Crystal  Space group  Case  Method  Volume [Å³/atom]  measured
lithium hexafluoroniobate  Fm-3m, no. 225  -  HSE06  15.1  -
Mo5IrAl2  P-4m2  -  PBEsol  14.8  -
15R-carborundum  -  +0.8% biaxial strain parallel to (11-20)  vdW-DF-C09  10.7  unstrained SiC (P3m1): volume = 10.33 Å³/atom (diffraction)
FeCo4Ga3  P4/mmm, no. 123  -  r2SCAN  11.6  -
C49 hafnium disilicide  -  -  LDA  15.6  volume = 16.23 Å³/atom (diffraction)
Hg2Te2Se3S  Cm, no. 8  -0.75% biaxial strain parallel to (001)  r2SCAN+D3(BJ)  26.6  -
Sb2SSeTe  P21/m  +1% biaxial strain in the (010) plane  rVV10  30.3  -
elemental silicon  C2/m, no. 12  uniaxial [100] strain of +1%  spline MEAM (force field)  20.4  unstrained Si (Fd-3m): volume = 20.02 Å³/atom (300 K, diffraction)
cadmium(II) telluride  C2, no. 5  -  r2SCAN  31.4  CdTe (F-43m): volume = 34.01 Å³/atom (diffraction)
Pb2TeSe6  C2/m, no. 12  -  PBEsol  26.9  -
Ni5GeAs  P4/mmm  -  r2SCAN  11.9  -
Y4Sc  I4/m  -  PET-MAD-S 1.6 (machine-learned potential)  31.5  -